copper mercury aluminum telluride (CuHg2AlTe4) (I-42m, no. 121) / PBEsol (remark: doubtful: the gap is so narrow that the bands may be crossed or inverted) / theoretical direct gap Eg,dir 0.071 eV
lithium tantalum nitride (LiTaN2) (I-42d, no. 122), using the LiVN2 cell parameters / vdW-DF-cx / theoretical direct gap Eg,dir 2.494 eV
Ag2SeI4 (I4/m, no. 87), using the Ag2TeI4 cell parameters / r2SCANh / theoretical direct gap Eg,dir 2.215 eV
Ga2InP2As (I-4m2, no. 119), at 2 GPa / HSE12 / theoretical direct gap Eg,dir 2.033 eV
Al5In2As6Sb (R3m, no. 160) / evGW0@r2SCAN (remark: doubtful) / theoretical direct gap Eg,dir 0.741 eV
sodium silver selenide (NaAgSe) (Cmme, no. 67), using the NaAgS cell parameters / PBEsol+D3(BJ) / theoretical direct gap Eg,dir 1.968 eV
Sc6YN7 (I4/mmm) / r2SCAN+SOC / theoretical direct gap Eg,dir 0.314 eV
In4AlAs5 (I-4), on the lattice of In4AlP5 / DD-r2SCANH / theoretical direct gap Eg,dir 1.641 eV
niobium vanadium oxide (NbVO5) (Ama2, no. 40), (001)-plane biaxial strain: +1.2% / DD-PBE0 / theoretical direct gap Eg,dir 4.613 eV
barium magnesium telluride (BaMgTe2) (R-3m, no. 166) / HSE06 / theoretical direct gap Eg,dir 2.489 eV
CaMg2CdO4 (Cmmm), -1.5% biaxial strain in the (001) plane / TASK / theoretical direct gap Eg,dir 4.942 eV
Cd5SSeTe3 (R3m, no. 160) / HSE06 / theoretical direct gap Eg,dir 1.013 eV
calcium tin telluride (CaSnTe2) (P4/mmm, no. 123), (001)-plane biaxial strain: -1.5% / HSE06 (remark: doubtful) / theoretical direct gap Eg,dir 0.524 eV
KNa3Te2 (P-4m2) / HSE06 / theoretical direct gap Eg,dir 2.795 eV
Rb2SCl6 (Fm-3m, no. 225), +1% [111] uniaxial strain / PBEsol / theoretical direct gap Eg,dir 2.342 eV
cadmium beryllium zinc selenide (CdBe2Zn2Se5) (R3m, no. 160) / HSE06 / theoretical direct gap Eg,dir 2.414 eV / direction-averaged hole mass mh (harmonic mean) 0.489 m₀
Al2In2P3As (R3m, no. 160), +1% [0001] uniaxial strain / DD-RSH-CAM / theoretical direct gap Eg,dir 1.671 eV
HfPtS4 (P-3m1), +1% biaxial strain in the (0001) plane / optB88-vdW / theoretical direct gap Eg,dir 1.284 eV
cesium sodium mercury sulfide (CsNaHgS2) (I-4m2, no. 119) / DD-RSH-CAM / theoretical direct gap Eg,dir 2.424 eV
B3As2Sb (I-4m2, no. 119), at 2.5 GPa / HSE06 / theoretical direct gap Eg,dir 1.542 eV
Ga2AlN3 (I-4m2), +1.6% uniaxial strain along [110], other dimensions held / LC-ωPBE / theoretical direct gap Eg,dir 9.109 eV; vs experimental value: Ga2AlN3 (alloy, P63mc): band gap = 4.09 eV (film, photoluminescence peak)
Hf2Rh2AsP (P-4m2) / HSE06 / theoretical direct gap Eg,dir 1.285 eV
hafnium sulfide (HfS2) (R-3m, no. 166), at 0.5 GPa / GW (G₀W₀@r2SCAN) / theoretical direct gap Eg,dir 3.325 eV
CaBa2B2Se4S2 (P-1, no. 2) / DD-RSH-CAM / theoretical direct gap Eg,dir 3.267 eV
AlGaB2N4 (Cm, no. 8), (100)-plane biaxial strain: -1.6% / PBEsol / theoretical direct gap Eg,dir 3.882 eV
AgTlTe (P4/nmm) / vdW-DF3-opt2 / theoretical direct gap Eg,dir 0.855 eV
PdHgF6 (R-3), on the lattice of NiHgF6 / evGW0@r2SCAN / theoretical direct gap Eg,dir 4.757 eV
RbAuSe (Cmcm), on the lattice of CsAuSe / r2SCANh / theoretical direct gap Eg,dir 2.853 eV
magnesium sulfide (MgS2) (Pa-3, no. 205) / evGW@r2SCAN / theoretical direct gap Eg,dir 4.834 eV
ordered Sn0.8Ge0.2Te (I4, no. 79), under +3.38% shear between [100] and [001] / HSE06 / theoretical direct gap Eg,dir 0.436 eV / E_strain -1.792 meV atom⁻¹ / σ_shear 0.069 GPa
ordered Mg0.6Zn0.4O (R-3m, no. 166), (0001)-plane biaxial strain: +1.6% / HSE06 / theoretical direct gap Eg,dir 4.564 eV
ZrTiS3Se (Cm, no. 8) / r²SCAN / theoretical direct gap Eg,dir 0.527 eV